Simulation summary

Compound, Symmetry, System, experiment, Functional, Remark, Result
4H-zinc(II) sulfide, -, -1.5% biaxial strain in the (0001) plane, "unstrained ZnS (cubic): refractive index = 2.368 (wavelength not clearly stated); unstrained ZnS (phase not stated): electronic permittivity = 5; unstrained ZnS (wurtzite, P63mc): size of the birefringence = 0.02", PBE, -, lowest ω_opt(Γ) (< 0 if imaginary) 52.58 cm⁻¹; average electronic part of the relative permittivity 5.885; orientationally averaged refractive index in the long-wavelength limit 2.426; linear birefringence (e-ray index minus o-ray index) 0.039
GeSi₃O₈, C2, "+2.4% biaxial strain in the (001) plane, other dimensions held", -, PBEsol, -, hole conductivity effective mass (directional harmonic mean) 2.279 m_0; ΔE vs. the undeformed cell 1.832 meV/atom; average in-plane stress (tensile positive) 1.151 GPa
MnAl2O4 spinel, Fd-3m, "-2.4% biaxial strain in the (001) plane, other dimensions held", "unstrained MnAl2O4 (cubic, Fd-3m): ordered moment = 3.91 μB (for Mn, 4.2 K)", r2SCAN, -, maximum atom-resolved spin moment 4.410 Bohr magnetons; ΔE vs. the undeformed cell 17.44 meV/atom; average in-plane stress (tensile positive) -11.97 GPa
fluorite-type strontium dichloride, -, -, band gap = 7.5 eV (Cl K and L2), HSE06@PBE, -, computed Eg 6.47 eV
BaCuSnO₄, I4mm, at 2.5 GPa, -, PBEsol, -, volume 13.3 Å³ per atom
L12 Ni₃Fe, Pm3̄m, -, volume = 11.14 Å³/atom (diffraction), SCAN, -, volume 10.7 Å³ per atom
Pb2ScTaO6, P4/mmm, -, "Pb2ScTaO6 (Fm-3m): highest zone-centre phonon = 823 cm⁻¹ (single crystal, Raman scattering)", SevenNet-0 (machine-learned potential), without LO-TO splitting, maximum zone-center phonon frequency (no LO-TO splitting) 735 cm⁻¹
Li6CdO4, P42/nmc, on the lattice of Li6ZnO4, -, SCAN, -, electron band mass 0.60 m_0
Co₆Pd, P3̄m1, -1.5% biaxial strain in the (0001) plane, -, PET-OMat-S (machine-learned potential), -, ΔE vs. the undeformed cell 6.359 meV/atom; average in-plane stress (tensile positive) -5.960 GPa
3R beta-indium sesquiselenide, -, -, "In2Se3 (phase not stated): formation enthalpy = -82.2 kcal/mol (298 K, combustion calorimetry)", LDA, -, formation enthalpy -0.50 eV atom⁻¹
In2GaAlN4, Fmm2, -, -, r2SCAN, -, E − E(I4̄ ordering) 36.24 meV/atom
HfPtSe4, P2/m, -, -, PBEsol, doubtful: the gap is so narrow that the bands may be crossed or inverted, computed Eg 0.03 eV
MgZn₃S₂Se₂, P3m1, -, -, LDA, -, computed smallest valence-to-conduction band gap at the same k-point 1.213 eV
PdNi₇, P2/m, -1.5% biaxial strain in the (001) plane, -, PBEsol, -, length of lattice vector a 4.242 Å; unit-cell parameter b 2.479 Å; cell parameter along the c axis 8.321 Å; density ρ 9.976 g/cm³; average nearest-neighbor distance ⟨dNN⟩ 2.435 Å; minimum first-shell distance around Pd 2.457 Å
h-ZrRuAs, -, -, -, revTPSS, -, electronic DOS in a window of about ±0.2 eV centered on the Fermi energy 0.634 states/eV per atom
Ga₅P₃AsSb, Cm, -, -, PET-OMAD-S (machine-learned potential), -, volume 22.1 Å³ per atom
Zr2PbSiO8, I-4, -, -, PBE, -, volume 11.3 Å³ per atom
AlH3, Pnnm, "+2% uniaxial strain along [100], other dimensions held", "unstrained AlH3 (R-3c): optical gap = 3.72 eV (powder, UV-vis diffuse reflectance absorption edge)", HSE06@PBE, -, computed Eg 4.18 eV
Nb₂CO, P3m1, on the lattice of Nb2CN, -, PBE, -, computed Eg 0.00 eV
GeTe, -, "sheet, +3% biaxial strain in its plane", -, PBEsol, -, electron affinity χ 3.57 eV
SnSiO₄, P2, -0.75% uniaxial strain along [010], -, PBE, doubtful, hole conductivity effective mass (directional harmonic mean) 5.725 m_0
Hf₄TiCN₄, R3m, -0.75% uniaxial strain along [11-20], -, SevenNet-l3i5 (machine-learned potential), -, volume 11.4 Å³ per atom
LuYOsZn, F-43m, -, -, PBEsol+SOC, -, computed Eg 0.00 eV
GaBP₂, R3m, -, -, PW91, -, formation enthalpy -0.19 eV atom⁻¹